AlGaH6 (Imma) was studied in revPBE+D3(BJ), where its volume equals 11.9 Å³/atom. Cs2PdPt2Se4 (Fmmm) was studied in r2SCAN, where its volume equals 29.9 Å³/atom. In2Ga2AlP5 (Imm2) was studied in PET-OMat-S (machine-learned potential), where its volume equals 23.0 Å³/atom. Within r2SCAN, GeSi5 (C2/m) is found to have a volume of 20.6 Å³/atom. Co2Ag2Si3Ge (Pm) was studied in PBE, where its volume equals 14.9 Å³/atom. Cd2AsCl (P3m1) was studied in PET-MAD-S 1.6 (machine-learned potential), where its volume equals 29.4 Å³/atom. ZrSe3 (P2_1/m) was studied in PBE+D3(BJ), where its volume equals 23.0 Å³/atom. Measurements on ZrSe3 (P21/m) find a volume of 23.74 Å³/atom (diffraction). PbSn4Se5 (I4/mmm) was studied in PET-OMAD-S (machine-learned potential), where its volume equals 26.7 Å³/atom. AlBP2 (P3m1) was studied in PET-OMat-S (machine-learned potential), where its volume equals 16.1 Å³/atom. CdZnSe2 (R3m) was studied in LDA, where its volume equals 24.3 Å³/atom. Within LDA, SeS (P4/mmm) is found to have a volume of 18.7 Å³/atom. Within PET-OMat-S+D3(BJ) (machine-learned potential), AlInGaSe2S (Cm) is found to have a volume of 25.0 Å³/atom. Within PBEsol, wurtzite CuCl is found to have a volume of 18.7 Å³/atom. As measured, it has a volume of 21.25 Å³/atom (diffraction). WSTe (P6_3mc) was studied in PBE+D3(BJ), where its volume equals 20.3 Å³/atom. luzonite-type AlGa3As4 was studied in GFN1-xTB (tight binding), where its volume equals 23.4 Å³/atom. 2H-PbI2 was studied in r²SCAN+D3(BJ), where its volume equals 42.9 Å³/atom. As measured, it has a volume of 41.79 Å³/atom (diffraction). CdZnO2 (Pm) was studied in MACE-MPA-0 (machine-learned potential), where its volume equals 11.9 Å³/atom. Sc3AlGa2N6 (C2/m) was studied in PBEsol, where its volume equals 10.3 Å³/atom. Within SevenNet-l3i5 (machine-learned potential), Sn2ZrTiO6 (P4mm) is found to have a volume of 14.4 Å³/atom. Within PBEsol, baddeleyite-type TiO2 is found to have a volume of 9.6 Å³/atom. Measurements on it find a volume of 8.68 Å³/atom (diffraction). Within PBEsol, CoNiSi4 (C2/m) is found to have a volume of 12.6 Å³/atom. Ba4Sn3PbS8 (P1) was studied in LDA, where its volume equals 27.5 Å³/atom. Within PBE, Cd3In (Pm-3m) is found to have a volume of 24.1 Å³/atom. Within PBEsol, Al2B2P3Sb (P1) is found to have a volume of 17.0 Å³/atom.